Computed values

r2SCAN+rVV10 predicts that brucite magnesium hydroxide (P3̄m1, #164) has an atomic volume of 7.8 Å³ per atom. As measured, it has a volume of 8.20 Å³/atom (diffraction). BLYP gives 1T-HfTe2 (P-3m1) (remark: it relaxed far from the starting structure) an atomic volume of 60.4 Å³ per atom. BLYP predicts that cubic HoPt₂ (Fd3̄m, #227) has an atomic volume of 19.8 Å³ per atom. When it is measured, the volume is 18.23 Å³/atom (diffraction). r2SCAN gives baddeleyite (zirconia) an atomic volume of 11.8 Å³ per atom. In experiments on it, the volume is 11.72 Å³/atom (diffraction). MACE-MPA-0 (a learned potential that was trained on PBE), at its own relaxed structure and not DFT's gives cubic lithium oxide (Fm3̄m, #225) an atomic volume of 8.4 Å³ per atom. As measured, Li2O (Fm-3m) has a volume of 8.19 Å³/atom (diffraction). PBE+D3 predicts that chalcopyrite copper iron sulfide (remark: D3 may have made this false) has an atomic volume of 17.1 Å³ per atom. As measured, it has a volume of 18.22 Å³/atom (diffraction). BEEF-vdW gives defect chalcopyrite mercury thiogallate an atomic volume of 24.1 Å³ per atom. In experiments on HgGa2S4 (I-4), the volume is 22.21 Å³/atom (diffraction). vdW-DF3-opt2 predicts that cubic praseodymium arsenide (Fm3̄m, #225) has an atomic volume of 27.6 Å³ per atom. When it is measured, the volume is 26.96 Å³/atom (diffraction). rVV10 predicts that jalpaite Ag₃CuS₂ has an atomic volume of 19.0 Å³ per atom. In experiments on Ag3CuS2 (I41/amd), the volume is 18.41 Å³/atom (diffraction). vdW-DF2 gives zircon-type lutetium phosphate (I4₁/amd, #141) an atomic volume of 12.2 Å³ per atom. In the lab, it shows a volume of 11.45 Å³/atom (diffraction). SCAN gives orthorhombic strontium hafnate (Pnma, #62) an atomic volume of 13.5 Å³ per atom. PBEsol predicts that Heusler Ni₂MnSn has an atomic volume of 13.2 Å³ per atom. Experiment gives it a volume of 13.91 Å³/atom (diffraction).